Calculated properties

Task: estimate the LDA (VWN) result for bcc gold.
Answer: computed bandgap energy 0.00 eV
When Au (Fm-3m) is measured, the band gap is 0 eV (a metal, no gap).

Task: estimate the PBEsol result for V6AlSiC4 [P-6m2].
Answer: computed bandgap energy 0.00 eV

Task: estimate the GW (G0W0 from PBEsol) result for tetragonal barium titanium oxide [#99].
Answer: computed bandgap energy 3.42 eV
Measurements on it find a band gap of 3.2 eV (undoped).

Q: What does PW91 give for cubic lead hafnium oxide?
A: The computed bandgap energy is 2.38 eV.
When PbHfO3 (perovskite, Pbam) is measured, the band gap is 3.4 eV (optical measurement).

Q: What does r²SCAN+rVV10 give for Ti<sub>2</sub>SiTe<sub>6</sub> [#12] ((001)-plane biaxial strain: +1%)?
A: The computed bandgap energy is 0.00 eV.

Q: What does PBEsol give for HfNb [Pm-3m]?
A: The computed bandgap energy is 0.00 eV.
When HfNb (phase not stated) is measured, the band gap is 0 eV (a metal, no gap).

Task: estimate the PBE result for tin(IV) sulfide (SnS<sub>2</sub>) [#227] ((001) biaxial strain, ε<sub>∥</sub> = +2.25%, ε<sub>⊥</sub> = 0).
Answer: computed bandgap energy 1.19 eV
As measured, SnS2 (P-3m1) has a band gap of 2.2 eV (n-type).

Task: estimate the HSE06@PBE result for ordered In<sub>1.5</sub>Ga<sub>0.5</sub>S<sub>3</sub> [#146] (+0.75% uniaxial strain parallel to [11-20]).
Answer: computed bandgap energy 0.99 eV

Task: estimate the GFN1-xTB (tight binding) result for GeSi7 [P-43m] (+2% uniaxial strain along [111], other dimensions held).
Answer: computed bandgap energy 0.23 eV

Task: estimate the PW91 result for GaAlInP3 [P3m1] (P3m1 order with 33% unlike pairs).
Answer: computed bandgap energy 1.12 eV

Task: estimate the HSEsol result for bismuth trichloride (BiCl<sub>3</sub>) [#221] ((001)-plane biaxial strain: +1%).
Answer: computed bandgap energy 1.58 eV

Task: estimate the PBEsol result for Ga<sub>2</sub>AlN<sub>3</sub> [#156] (P3m1 chemical order, 33% hetero-pairs).
Answer: computed bandgap energy 2.39 eV
Experiment gives Ga2AlN3 (alloy, P63mc) a band gap of 4.09 eV (film, photoluminescence peak).

Q: What does r²SCAN give for HfNb3O8 [Immm] (at 6 GPa)?
A: The computed bandgap energy is 0.00 eV.

Q: What does HSE06@PBE give for a nanosheet of GST-124 (GeSb<sub>2</sub>Te<sub>4</sub>) (uniaxial ε = +1% along the shortest lattice translation)?
A: The computed bandgap energy is 1.12 eV.

Q: What does HSE06@PBE give for aluminum oxide chloride (AlOCl) [#59]?
A: The computed bandgap energy is 7.27 eV.

Q: What does PBE0 give for MgAl<sub>2</sub>S<sub>2</sub>Se<sub>2</sub> [#109]?
A: The computed bandgap energy is 3.35 eV.